Calculations on Ba3Sr3ScInIr2O12 [R32, No. 155] with hybrid DFT (HSE06) yield a calculated smallest direct gap of 2.98 eV and a calculated band gap including spin-orbit coupling of 2.74 eV.

Calculations on Al3SbP2 [Cmc21] with hybrid DFT (HSE06) yield a calculated smallest direct gap of 2.56 eV and a calculated band gap including spin-orbit coupling of 2.08 eV.

Calculations on sulvanite-type copper vanadium selenide with r2SCANh yield a calculated smallest direct gap of 1.97 eV, a calculated band gap including spin-orbit coupling of 1.60 eV, a ρ_calc of 5.29 g/cc and an E_compound − E_competing phases of -99 meV per atom.

Calculations on Y4O4(O2)F2 [R-3m, No. 166] with hybrid DFT (HSE06) yield a calculated smallest direct gap of 5.25 eV.

Calculations on cadmium(II) sulfide [Imm2, No. 44] with hybrid DFT (HSE06) yield a calculated smallest direct gap of 1.92 eV. In the lab, CdS (P63mc) shows a band gap of 2.5 eV (298 K).

Calculations on LaHoSiO4Te [Pbcm, No. 57] with DFT (r2SCAN) (remark: 4f levels left out) yield a calculated smallest direct gap of 2.45 eV.

Calculations on Zn4PS2Cl [I-42m, No. 121] with hybrid DFT (HSE06) yield a calculated smallest direct gap of 2.99 eV, a ρ_calc of 3.86 g/cc and an E_compound − E_competing phases of 21 meV per atom.

With hybrid DFT (HSE06), we obtain for ZrSi3S8 [P21/c, No. 14] a calculated smallest direct gap of 1.72 eV and a calculated band gap including spin-orbit coupling of 1.59 eV.

With hybrid DFT (HSE06), we obtain for germanium oxide [Fddd, No. 70] a calculated smallest direct gap of 5.40 eV, a ρ_calc of 4.12 g/cc and an E_compound − E_competing phases of 39 meV per atom. When GeO2 (amorphous, vitreous) is measured, the density is 3.637 g/cm³ (298 K). When GeO2 (rutile, P42/mnm) is measured, the band gap is 4.68 eV (10 K, optical absorption).

With hybrid DFT (HSE06), we obtain for BEL [C2/c, No. 15] a calculated smallest direct gap of 5.72 eV.

Calculations on terbium metaborate [C2/c, No. 15] with hybrid DFT (HSE06) (remark: 4f levels left out) yield a calculated smallest direct gap of 7.69 eV.

With hybrid DFT (HSE06), we obtain for LiCa3CuO6 [R-3c, No. 167] a calculated smallest direct gap of 1.72 eV.